Simulation summary

We ran vdW-DF3-opt1 on a Ge2 Nb2 Ni1(100) slab (C2/m, no. 12) (8.6 Å thick film) (remark: doubtful: it includes the strain energy of another functional's geometry) and found that its surface energy is 2.07 J/m2.

We ran HSE06 on a neutral vacancy on the indium sublattice (VIn) (next to 2 As and 2 Sb) in Al3 As4 In3 Sb2 (C222, no. 21) (relative to the pure elements, supercell of 24 atoms) (remark: doubtful: it includes the strain energy of another functional's geometry) and found that its formation energy is 3.71 eV.

We ran HSE03 on a Cu3 Mg1 Zn2(10$\bar{1}$0) slab (P6$_{3}$/mmc, no. 194) (3.6 Å thick film) (remark: doubtful) and found that its density of states within about 0.2 eV of the Fermi level is 0.283 states/eV per atom.

We ran HSE06 on a Li1 O1(001) slab (Pnma, no. 62) (15.4 Å thick film) and found that its electron affinity is 0.99 eV.

We ran r2SCAN on a M'-YbTaO$_{4}$(010) slab (5.3 Å thick film) and found that its mean distance to the nearest neighbour is 1.934 Å, its distance between the film's outermost nuclei is 4.508 Å and its shortest distance between two atoms is 1.837 Å.

We ran TM on an As1 Au2 Ba2 Sn1(11$\bar{2}$0) slab (P$\bar{6}$m2, no. 187) (9.2 Å thick film) and found that its work function is 3.34 eV.

When yttrium at the calcium position (YCa) in Ag2 Ca1 (Imma, no. 74) (substituted fraction x = 1/8) is calculated with mBEEF (remark: doubtful: it includes the strain energy of another functional's geometry), the substitution energy is 0.06 eV.

When neutral interstitial fluorine (F$_{i}$) in Al3 As3 Ga1 Sb1 (Pmm2, no. 25) (relative to the pure elements, supercell of 32 atoms) is calculated with TM (remark: doubtful: it includes the strain energy of another functional's geometry), the formation energy is -3.17 eV.

When phosphorus at the tellurium position (PTe) in Hg1 Mg1 Se1 Te1 (Pmm2, no. 25) (dopant: P, 25%) is calculated with PBEsol, the lattice constant a is 4.370 Å, the lattice constant b is 4.269 Å, the lattice constant c is 6.278 Å, the mean distance from the doped site to its 4 nearest neighbours is 2.487 Å and the change in volume per atom is -4.309 %.

When bromine at the selenium position (BrSe) (next to 3 Ag and 1 Cr) in Ag1 Cr1 Se3 Sr1 (P2$_{1}$/m, no. 11) (dopant: Br, 16.7%) is calculated with PBEsol+DMFT, the largest lasting moment of a d shell in the paramagnet is 3.972 μB and the largest instantaneous moment of a d shell is 4.076 μB.

When the (001) surface of MnGeO3 (C2/c) (7.7 Å film) is calculated with EV93 (remark: not the ground state), the largest spin moment on one atom is 4.545 μB.

When Mn3CoNi4Al8 (I4/mmm) is calculated with PBEsol+DMFT, the calculated band gap is 0.00 eV.

We ran r²SCAN+D3(BJ)-ATM on silicon at the bismuth position (SiBi) in Au1 Bi1 K2 (Cmcm, no. 63) (substituted fraction x = 1/8) and found that its substitution energy is 1.37 eV.

We ran r2SCAN on Ba4CuAgAu8Sb6 (I-42m) and found that its formation energy is -0.64 eV/atom.

When the (010) surface of In2AlAs2Sb (Cm) (4.3 Å film) is calculated with HSE06, the ionization energy is 5.53 eV.

When cobalt at the platinum position (CoPt) in Cu3Au-type Pt$_{3}$Sn (substituted fraction x = 1/24) is calculated with PBEsol, the density of states within about 0.4 eV of the Fermi level is 0.398 states/eV per atom, the spin polarisation near the Fermi level is -19.74 % and the largest spin moment on one atom is 1.243 μB.

We ran r²SCAN+SOC on a Pt1 Sn1 Y1(10$\bar{1}$0) slab (P$\bar{6}$2m, no. 189) (12.9 Å thick film) and found that its calculated band gap is 0.00 eV.

When an Ag1 F2 H1(11$\bar{2}$0) slab (R$\bar{3}$m, no. 166) (9.2 Å thick film) is calculated with PBEsol, the calculated band gap is 1.71 eV.

We ran r2SCAN on MgMnCr4Se8 (I-4m2) and found that its calculated widest gap near the Fermi level is 0.846 eV and its calculated gap between filled and empty levels is 0.846 eV.

We ran MACE-MPA-0 (machine-learned potential) on Co1 V15 (Cmmm, no. 65) and found that its shear modulus (Hill average) is 41.57 GPa, its Young's modulus (Hill average) is 116.3 GPa and its Poisson's ratio (Hill average) is 0.399. Experimentally, V0.9375Co0.0625 (alloy, Im-3m) has a shear modulus of 52.5 GPa (ultrasonic pulse-echo).

When Cl6 Ir1 Li2 (R$\bar{3}$, no. 148) is calculated with LDA, the net magnetic moment is 0.00 μB/atom.

When a B4 In1 Sb5(100) slab (Imm2, no. 44) (3.7 Å thick film) is calculated with PBEsol, the electron affinity is 4.05 eV.

When an As2 Mn2 O7(110) slab (C2/m, no. 12) (10.4 Å thick film) is calculated with HSE06 (remark: not the ground state), the ionization energy is 7.01 eV.

When the (11-20) surface of Li2S (P63/mmc) (5.8 Å film) is calculated with r2SCAN, the surface energy is 0.54 J/m2.